LaAu2GeSb [P4/nmm] by MACE-MPA-0 (machine-learned potential) → formation energy from the elements -0.59 eV per atom
ScSb [Pm-3m] by rVV10 (remark: doubtful: it includes the strain energy of another functional's geometry) → formation energy from the elements -0.54 eV per atom; vs experiment: ScSb (Fm-3m): formation enthalpy -224 kJ/mol, or -1.161 eV/atom (298 K, direct synthesis calorimetry)